At the HSE12s level, S substituting for O (site 7 of 9) in Y2Sc4O9 in Cm (11.1% S) shows a theoretical widest gap near the Fermi level of 3.270 eV and a theoretical gap between filled and empty levels of 3.270 eV.
Measurements on Ba2BiNbO6 (double perovskite, R-3) find a band gap of 2.8 eV (film, 300 K, UV-vis-NIR absorption). According to HISS, a neutral O-site vacancy (4-fold site) in Ba2BiNbO6 in #87 (40-atom cell) has a theoretical widest gap near the Fermi level of 2.206 eV and a theoretical gap between filled and empty levels of 2.206 eV.
At the LDA level, Pb5SnS2Te4 in Pm shows a theoretical widest gap near the Fermi level of 0.376 eV and a theoretical gap between filled and empty levels of 0.376 eV.
According to HSE, a neutral O vacancy (4-fold site) in Na2Li2HfO4 in C2/m (27-atom cell) has a theoretical widest gap near the Fermi level of 3.410 eV and a theoretical gap between filled and empty levels of 1.364 eV.
According to HSE, a neutral N-site vacancy (site 5 of 5) in Ga4Al3N5P2 in #8 (28-atom cell) has a theoretical widest gap near the Fermi level of 0.370 eV and a theoretical gap between filled and empty levels of 0.000 eV.
According to HSE, In at the Zn position in Sr2Zn2Sb2O in #194 (1 in 12) has a theoretical widest gap near the Fermi level of 0.954 eV and a theoretical gap between filled and empty levels of 0.000 eV.
According to TPSS, Al3As2Sb in #186 has a theoretical widest gap near the Fermi level of 0.932 eV and a theoretical gap between filled and empty levels of 0.932 eV.
At the HSE level, a neutral P-site vacancy (site 3 of 8) in ordered In0.375Ga0.125Al0.5P in #6 (32-atom cell) shows a theoretical widest gap near the Fermi level of 1.013 eV and a theoretical gap between filled and empty levels of 0.000 eV.
According to HSE, AcHgO6I in #149 has a theoretical widest gap near the Fermi level of 3.099 eV and a theoretical gap between filled and empty levels of 3.099 eV.
At the GW (G0W0 from r²SCAN) level, K2NiF4-type dicalcium silicate shows a theoretical widest gap near the Fermi level of 6.982 eV and a theoretical gap between filled and empty levels of 6.982 eV.
Experimentally, undoped MgSiAs2 (I-42d) has an optical gap of 1.83 eV (at an unstated temperature). According to HSEsol, Mn at the Si position in chalcopyrite magnesium silicon arsenide in #122 (1 in 8) has a theoretical widest gap near the Fermi level of 1.092 eV, a theoretical gap between filled and empty levels of 0.000 eV, a net spin moment of the cell of 3 μB and a largest spin moment on one atom of 3.929 μB.
At the DD-PBE0 level, Al2B5N7 in #160 shows a theoretical widest gap near the Fermi level of 4.796 eV and a theoretical gap between filled and empty levels of 4.796 eV.
At the r²SCAN level, Sr at the K position in KInP in #12 (1 in 12) shows a theoretical widest gap near the Fermi level of 0.734 eV and a theoretical gap between filled and empty levels of 0.000 eV.
At the HSE level, a neutral S-site vacancy (site 3 of 3) in BaCu2GeS3Se in #1 (32-atom cell) shows a theoretical widest gap near the Fermi level of 1.855 eV and a theoretical gap between filled and empty levels of 1.855 eV.
According to r²SCAN+D3(BJ)-ATM, a neutral O-site vacancy (3-fold site) in NaBiZr2O6 in #12 (30-atom cell) has a theoretical widest gap near the Fermi level of 1.863 eV and a theoretical gap between filled and empty levels of 1.863 eV.
According to r²SCAN, a neutral K interstitial in K4Cu2AsSb in Amm2 (32-atom cell) has a theoretical widest gap near the Fermi level of 1.058 eV and a theoretical gap between filled and empty levels of 0.000 eV.
According to HSE, Bi6MoO12 in #148 has a theoretical widest gap near the Fermi level of 2.873 eV and a theoretical gap between filled and empty levels of 2.873 eV.
According to GGA-PBEsol, Fe at the Ga position (site 3 of 3) in Ga3Al4N7 in #8 (1 in 6) has a theoretical widest gap near the Fermi level of 0.705 eV and a theoretical gap between filled and empty levels of 0.705 eV.
According to HSE, a neutral Cl self-interstitial in KTlCl2 in #166 (28-atom cell) has a theoretical widest gap near the Fermi level of 4.254 eV, a theoretical gap between filled and empty levels of 0.000 eV, a net spin moment of the cell of 1 μB and a largest spin moment on one atom of 0.162 μB.
At the LDA level, FrRb3Se2 in #115 shows a theoretical widest gap near the Fermi level of 1.249 eV and a theoretical gap between filled and empty levels of 1.249 eV.
As measured, undoped SiC (β (cubic, diamond-type), F-43m) has a band gap of 2.2 eV. At the HSE level, W substituting for Si in 3C-SiC in F-43m (1 in 27) shows a theoretical widest gap near the Fermi level of 1.349 eV, a theoretical gap between filled and empty levels of 0.072 eV, a net spin moment of the cell of 2 μB and a largest spin moment on one atom of 0.805 μB.
At the r²SCAN level, a neutral H-site vacancy (4-fold site) in FrNaH2 in #129 (32-atom cell) shows a theoretical widest gap near the Fermi level of 1.950 eV and a theoretical gap between filled and empty levels of 0.592 eV.
According to TPSSh, Sr3Gd4O9 in #146 has a theoretical widest gap near the Fermi level of 4.056 eV, a theoretical gap between filled and empty levels of 4.056 eV and a largest spin moment on one atom of 6.745 μB.
At the r²SCAN level, a neutral Al-site vacancy in ordered Ga0.75Al0.25P0.5Sb0.5 in #5 (32-atom cell) shows a theoretical widest gap near the Fermi level of 0.634 eV and a theoretical gap between filled and empty levels of 0.000 eV.